formula; symmetry; case; theory; mean atomic volume [Å³/atom]; experiment
GaAl2N3; I4/mmm; pressure: 5 GPa; PET-MAD-S 1.6 (machine-learned potential); 8.5; -
LaIr3Ge2; P6/mmm; -; r2SCAN+rVV10; 17.6; -
ordered CsK1.5Na0.5H2F; C2; (001)-plane biaxial strain: +0.5%; PET-OMAD-S (machine-learned potential); 22.9; -
Nb3CrC4; Pm-3m; (001)-plane biaxial strain: -2%; DFT (r2SCAN); 10.5; -
La2Se3; Pnma; -; DFT-PBEsol; 27.1; -
GdPd2In; Fm-3m; (001)-plane biaxial strain: +1%; DFT (r2SCAN); 19.7; unstrained GdPd2In (Fm-3m): volume = 19.27 Å³/atom (diffraction)
Rb2PdAsP; P21/m; (001)-plane biaxial strain: -1.2%; DFT-PBEsol; 28.6; -
GaAl4P5; I-4; -; PET-MAD-S 1.6 (machine-learned potential); 20.5; -
Cd4Zn3S6Se; R3m; pressure: 3 GPa; r2SCAN0; 22.2; -
Zn6SeTe5; Pmm2; -; Stillinger-Weber (force field); 27.4; -
Y2SeO5; Aem2; -; rVV10; 14.7; -
CrB-type NbB; Cmcm; -; rev-vdW-DF2; 11.5; volume = 11.39 Å³/atom (diffraction)
YAl2N3; Imm2; -; SCAN+rVV10; 12.4; -
IrPd; R-3m; -; HISS; 14.1; -
FeSi2; P4/mmm; -2% strain applied along the [001] axis; PET-OMat-S (machine-learned potential); 12.4; unstrained FeSi2 (P4/mmm): volume = 12.47 Å³/atom (diffraction)
Ti4CSb2P; P-3m1; -; DFT (LDA); 15.7; -